Computed values

* MgAl₂O₄ spinel: HSEsol Θ_D 858 K; vs observed: Debye temperature = 862 K (spinel, single crystal, 298 K, from elastic constants, natural, ordered)
* hcp Ru (P6₃/mmc, No. 194): PBE0 Θ_D 607 K; vs observed: Debye temperature = 555 K (compiled low-temperature limit)
* Th3P4-type La₃Te₄: hybrid DFT (HSE06) Θ_D 189 K; vs observed: Debye temperature = 205 K (calorimetric, low-temperature heat capacity)
* α-KLuW₂O₈: HSE06+D3 Θ_D 339 K; vs observed: Debye temperature = 303 K (calorimetric, T^3 term of the low-temperature heat capacity)
* wurtzite InN: HSE06+D3 Θ_D 394 K; vs observed: Debye temperature = 660 K (298 K)
* tetragonal LuNi₂B₂C (I4/mmm, No. 139): HSE06+D3 Θ_D 466 K; vs observed: Debye temperature = 409 K (single crystal, 77 K, from elastic constants, from ultrasonic single-crystal elastic constants)
* cubic Yb (Fm3̄m, No. 225): hybrid DFT (HSE06) Θ_D 93.4 K; vs observed: Yb (phase not stated): Debye temperature = 120 K (calorimetric, low-temperature limit)
* orthorhombic V₂C (Pbcn, No. 60): HSEsol Θ_D 741 K; vs observed: V2C (phase not stated): Debye temperature = 490 K (calorimetric, low-temperature specific heat)
* half-Heusler TiNiSn (F-43m): PBE0 Θ_D 421 K; vs observed: Debye temperature = 417 K (calorimetric, low-temperature specific heat)
* B1 RbF: r²SCAN0 Θ_D 228 K; vs observed: Debye temperature = 228 K
* rhombohedral Bi2Te3 (R-3m): HSEsol Θ_D 157 K; vs observed: Debye temperature = 155 K (calorimetric, near 0 K, from T^3 law)
* Gd3Ga5O12 (Ia-3d): r²SCANh Θ_D 517 K; vs observed: Debye temperature = 520 K